First-principles data

PBEsol run on Ge3Sc2Se3Te3 (C2/m) finished: average Sc-site bond length (6 nearest neighbors) = 2.811 Å
PET-MAD-S 1.6 (machine-learned potential) run on ordered ZnS₀.₇₅Se₀.₂₅ (P3m1, #156), uniaxially strained by +1% along [0001] finished: atomic volume = 20.5 Å3/atom
PBE run on NaLaZr₂O₆ (P4/mmm, #123) finished: lowest zone-centre optic mode frequency (negative when imaginary) = -95.15 cm^-1
r2SCAN run on B11 ZrAg finished: lowest zone-centre optic mode frequency (negative when imaginary) = 124.6 cm^-1
PBEsol run on L12 Pt₃Ga (Pm-3m, #221) finished: formation energy = -0.45 eV atom⁻¹ [lab value: formation enthalpy = -165 kJ/mol, or -0.428 eV/atom (powder, direct synthesis calorimetry at 1373 K)]
revPBE run on BaNi₂P₂O₈ (R-3, #148) finished: calculated energy gap = 1.69 eV
SCAN run on V (Im-3m), at 5 GPa finished: atomic volume = 12.9 Å3/atom [lab value: V (Im-3m) at ambient pressure: volume = 13.85 Å³/atom (300 K, diffraction)]
PBE run on V₂NbMoO₈ (Pm, #6) finished: atomic volume = 11.0 Å3/atom
PBEsol run on cubic Laves phase Au₂Pb, under biaxial strain of +1.6% in the (001) plane (remark: doubtful: the k-mesh, or the interpolation on it, may be too coarse) finished: elastic strain energy = 3.965 meV atom⁻¹, average in-plane stress (σxx + σyy)/2 (tensile > 0) = 1.868 GPa
PET-OMat-S (machine-learned potential) run on FePdB (Ima2, #46) (remark: without LO-TO splitting) finished: top zone-centre optical mode = 406 cm^-1
PBE run on AuHgSn8 (C222) (remark: doubtful) finished: near-Fermi-level density of states (DOS, window half-width ≈ 0.2 eV) = 0.363 states/eV per atom
r2SCAN run on NiGa₂O₄ (I4/mmm, #139) finished: atomic volume = 10.4 Å3/atom